Computed values

Crystal; Space group; Case; Theory; Mean atomic volume [Å³ per atom]; experiment
Ca0.375Sr0.625V4O9; P4/n; random alloy; r²SCAN+U; 13; -
Ti0.75Ir0.25O2; Pbca; random solid solution; DFT (r2SCAN); 11; -
ZnGe0.5Si0.5As2; I-42d; random solid solution; DFT (r2SCAN); 22; -
CoAlGa (Ga content 76.7%); Pm-3m; random solid solution; DFT (r2SCAN); 12; -
Ta2.875Ru0.125N5; Cmcm; random solid solution; DFT (r2SCAN); 13; -
Ti0.75Hf0.25B2; P6/mmm; random solid solution; DFT (r2SCAN); 9; -
Hf0.5Cr0.5N; Fm-3m; random solid solution; DFT (r2SCAN); 10; -
In0.631Ga0.369P; F-43m; random alloy; r²SCAN+rVV10; 23; -
LaV0.75Ti0.25O3; Pnma; random solid solution; r²SCAN+U; 12; -
orthorhombic YTeI; Pmmn; -; r²SCAN+rVV10; 38; -
rhombohedral BiWO2; R-3m; -; r²SCAN+U; 16; -
rhombohedral RhGeTe3; R-3; -; r²SCAN+rVV10; 27; -
La4RuN; C2/m; -; r²SCAN+rVV10; 29; -
trigonal Ta2CTe2; P-3m1; -; r²SCAN+rVV10; 20; -
ZnSeS (S content 36.4%); F-43m; random solid solution; DFT (r2SCAN); 22; -
orthorhombic yttrium orthoferrite; Pnma; -; r²SCAN+U; 11; volume 11.19 Å³/atom (diffraction)